* monoclinic silver zinc indium selenide AgZnInSe3 (Cm): r2SCANh magnetic moment per atom 0.00 μB/atom
* Fe2Co13 (C2/m): DFT-r2SCAN magnetic moment per atom 1.95 μB/atom
* Pd5Au2Ga (I4/mmm): DFT-r2SCAN (remark: the magnetic order is undecided) magnetic moment per atom 0.05 μB/atom
* CaSn4Te5 (I4/m): r2SCAN+rVV10 magnetic moment per atom 0.00 μB/atom
* tetragonal intermetallic ZrMnPd6 (P4/mmm): DFT-r2SCAN (remark: the magnetic order is undecided) magnetic moment per atom 0.57 μB/atom
* monoclinic Zn2TeI3 (P2_1/c): r2SCAN+D4 magnetic moment per atom 0.00 μB/atom
* monoclinic zirconium oxide Zr5O2 (C2/c): DFT-PBEsol magnetic moment per atom 0.00 μB/atom
* orthorhombic niobium beryllium boride Nb3Be2B2 (Immm): DFT-PBEsol magnetic moment per atom 0.00 μB/atom
* orthorhombic perovskite scandium chromite: r2SCANh magnetic moment per atom 0.00 μB/atom
* tetragonal manganese iron tin nitride Mn6FeSnN2 (P4/mmm): DFT-r2SCAN magnetic moment per atom 1.73 μB/atom
* orthorhombic In2CuAsTe2 (Imm2): r2SCAN+rVV10 magnetic moment per atom 0.00 μB/atom
* cubic intermetallic YMg16Al12 (I-43m): DFT-r2SCAN magnetic moment per atom 0.00 μB/atom
* monoclinic ZnSr2TeO6 (C2/m): DFT-r2SCAN magnetic moment per atom 0.00 μB/atom
* triclinic In7Mg16Cu8AgSe32 (P1): r2SCAN+rVV10 magnetic moment per atom 0.00 μB/atom
* Ba8La15TiO32 (C2/m): DFT-r2SCAN (remark: the magnetic order is undecided) magnetic moment per atom 0.02 μB/atom
* TlAg3Cu4Al8Te16 (I-4): HSEsol magnetic moment per atom 0.00 μB/atom
* monoclinic HgAg2GeTe3S (Cm): r2SCAN+rVV10 magnetic moment per atom 0.00 μB/atom
* triclinic strontium zirconium ruthenium oxide Sr8Zr7RuO24 (P-1): r2SCAN0 (remark: the magnetic order is undecided) magnetic moment per atom 0.05 μB/atom
* triclinic copper aluminum tungsten oxide CuAl7W12O48 (P1): PBE0 (remark: the magnetic order is undecided) magnetic moment per atom 0.03 μB/atom
* orthorhombic bismuth titanium oxide Bi2TiO5 (Cmc2_1): r2SCAN0 magnetic moment per atom 0.00 μB/atom
* tetragonal intermetallic TiRh4In3 (I4/mmm): DFT-r2SCAN magnetic moment per atom 0.00 μB/atom
* AgIn3As2S2 (P-4m2): r2SCAN+rVV10 magnetic moment per atom 0.00 μB/atom
* trigonal intermetallic Ni2In3 (P-3m1): r2SCAN+rVV10 magnetic moment per atom 0.00 μB/atom
* Ta2NbB2 (P4/mbm): DFT-r2SCAN magnetic moment per atom 0.00 μB/atom
* tetragonal molybdenum aluminum germanide Mo5AlGe2 (I4/mcm): DFT-r2SCAN magnetic moment per atom 0.00 μB/atom
* cubic intermetallic YRuGa3 (Pm-3m): r2SCAN+rVV10 magnetic moment per atom 0.00 μB/atom
* cubic intermetallic ZrGa (Fm-3m): DFT-r2SCAN magnetic moment per atom 0.00 μB/atom
* orthorhombic manganese zirconium nitride MnZr2N3 (Immm): DFT-r2SCAN magnetic moment per atom 0.00 μB/atom
* orthorhombic tantalum telluride TaTe3 (Cmcm): rev-vdW-DF2 magnetic moment per atom 0.00 μB/atom
* orthorhombic strontium chromium oxide SrCr2O4 (Pmmn): DFT-r2SCAN magnetic moment per atom 0.00 μB/atom
* monoclinic Al7Ga16In8LuO48 (C2): r2SCANh magnetic moment per atom 0.00 μB/atom
* cubic intermetallic Pd2MnSn (Fm-3m): DFT-r2SCAN magnetic moment per atom 1.09 μB/atom; vs measured: net moment 1.06 μB/atom